Calculated properties

Within DFT-r2SCAN, EuCaAs₂ [No. 194] is found to have an atomic volume of 27.3 Å³/atom. AuPt₃Ni₂Mn₂ [No. 47] was studied in DFT-PBE, where its atomic volume equals 14.3 Å³/atom. IrCo₃Mn₂Si₂ [No. 115] was studied in DFT-r2SCAN, where its atomic volume equals 11.6 Å³/atom. Within DFT-r2SCAN, TiTlF₄ [No. 123] is found to have an atomic volume of 16.8 Å³/atom. Experiment gives AlCuO2 (R-3m) a volume of 10.04 Å³/atom (diffraction). Within r2SCAN+U, delafossite AlCuO₂ [No. 166] is found to have an atomic volume of 9.9 Å³/atom. Measurements on CrBiO3 (C2/c) find a volume of 11.79 Å³/atom (130 K, diffraction). Within r2SCAN+U, CrBiO₃ [No. 62] is found to have an atomic volume of 11.7 Å³/atom. ScHfTi2N5 [Cm] was studied in DFT-PBEsol, where its atomic volume equals 11.3 Å³/atom. Within rev-vdW-DF2, TlOH [No. 166] is found to have an atomic volume of 16.9 Å³/atom. CoPSe [Pmn21] was studied in r2SCAN+rVV10, where its atomic volume equals 14.7 Å³/atom. Na2LiTlF6 [R-3] was studied in DFT-r2SCAN, where its atomic volume equals 12.9 Å³/atom. Within DFT-r2SCAN, SnCeSrBaO₆ [No. 216] is found to have an atomic volume of 15.4 Å³/atom. NeTl₂Ca₃O₄ [No. 164] was studied in r2SCAN+rVV10, where its atomic volume equals 17.6 Å³/atom. Ti₂B₅ [No. 12] was studied in DFT-PBE, where its atomic volume equals 8.3 Å³/atom. Within DFT-r2SCAN, BiPbRbF₆ [No. 143] is found to have an atomic volume of 15.9 Å³/atom. Within DFT-r2SCAN, Cr₂VSi₆ [No. 21] is found to have an atomic volume of 11.9 Å³/atom. Within DFT-r2SCAN, BeCaB [No. 194] is found to have an atomic volume of 14.9 Å³/atom. Within DFT-r2SCAN, Ba₄K₂Si₂O₉ [No. 87] is found to have an atomic volume of 17.6 Å³/atom. In experiments on BaBrF (P4/nmm), the volume is 25.20 Å³/atom (diffraction). matlockite-type BaBrF [No. 129] was studied in r2SCAN+rVV10, where its atomic volume equals 24.9 Å³/atom. CaB8O7N4 [P1] was studied in DFT-r2SCAN, where its atomic volume equals 10.0 Å³/atom. Fe₃Mn₂ZrP₃ [No. 38] was studied in DFT-r2SCAN, where its atomic volume equals 13.2 Å³/atom. Within optB86b-vdW, RhSiI [No. 129] is found to have an atomic volume of 27.7 Å³/atom. Within DFT-r2SCAN, PdLi₆Br₈ [No. 139] (ISPIN = 1) is found to have an atomic volume of 22.1 Å³/atom. Within HSEsol, SnBiAgSe₃ [No. 160] is found to have an atomic volume of 26.7 Å³/atom. Within DFT-r2SCAN, CoUGe [No. 62] is found to have an atomic volume of 17.6 Å³/atom.